Computed values

| Compound | Space group | Case | expt. | Theory | Remark | Highest-frequency Γ mode without LO–TO splitting [cm-1] |
|---|---|---|---|---|---|---|
| 3R-niobium disulfide | - | +1% biaxial strain in the (0001) plane, other dimensions held | unstrained NbS2 (3-layer polytype, R3m): highest zone-centre phonon 450 cm⁻¹ (Raman spectroscopy) | GFN1-xTB (tight binding) | doubtful: it relaxed to a cell whose proportions differ from the given one's by over 8%; without LO-TO splitting | 330 |
| β-indium monoselenide | P63/mmc, hexagonal | +2% uniaxial strain along [1-100] | unstrained InSe (P63/mmc): highest zone-centre phonon 227 cm⁻¹ (micro-Raman at room temperature) | optB88-vdW | without LO-TO splitting | 212 |